* C6H8I2N2Ni (#13): r2SCAN+rVV10 heat of formation -0.20 eV/atom
* ZrSb2O6F2 (#164): SevenNet-0+D3(BJ) (machine-learned potential) elastic stiffness constant C44 23.90 GPa, Poisson's ratio (Hill) 0.279
* Zr2CoNiSi2 (#12): GGA-PBEsol D(E) averaged from about 0.2 eV below to about 0.2 eV above E_F 0.568 states/eV per atom, modulus of rigidity (Hill average) 109.0 GPa, E_Hill 272.8 GPa, Poisson's ratio (Hill) 0.251, longitudinal sound velocity v_l (polycrystalline) 6.938 km s⁻¹, transverse wave speed c_T in a polycrystalline solid 3.998 km s⁻¹
* ReFeGe (P63/mmc): MACE-MPA-0 (machine-learned potential) elastic stiffness constant C44 19.96 GPa, Poisson's ratio (Hill) 0.420, longitudinal sound velocity v_l (polycrystalline) 4.879 km s⁻¹, transverse wave speed c_T in a polycrystalline solid 1.808 km s⁻¹, Debye temperature Θ_D from the average sound velocity 257.5 K
* M'-type YTaO4: GGA-PBEsol directionally averaged hole effective mass (harmonic mean) 1.833 m_e
* CsRhSe2 (R-3m): MACE-MPA-0 (machine-learned potential) mean atomic volume 26.1 Å^3/atom
* Li4CdN2 (#12), +2.4% (0001) biaxial strain: r²SCAN (remark: doubtful) CBM effective mass 0.62 m_e
* MnIr2Ge (#225): r²SCAN magnetic moment per atom 1.25 μ_B/atom
* Pt3PdSe8 (#166): rev-vdW-DF2 mean atomic volume 22.4 Å^3/atom
* Sr3CuPtO6 (#15): PET-OMat-S (machine-learned potential) mean atomic volume 14.3 Å^3/atom; vs observed: volume 13.80 Å³/atom (293 K, diffraction)
* CeCu2Si2 (#139): GGA-PBEsol D(E) averaged from about 0.2 eV below to about 0.2 eV above E_F 1.423 states/eV per atom
* ScBiH2ClI3 (#156): r2SCANh calculated minimum direct band gap 1.895 eV
* TiNi7 (#187): PET-OMat-S (machine-learned potential) lowest zone-center optical phonon frequency (negative if imaginary) 129.8 cm^-1
* Rb2LaYTe4 (#10): vdW-DF-cx mean atomic volume 37.9 Å^3/atom
* MgHgSn2As4 (#82): HSE heat of formation -0.24 eV/atom
* ordered InAs0.5P0.5 (#44): DFT-LDA D(E) averaged from about 0.4 eV below to about 0.4 eV above E_F 0.471 states/eV per atom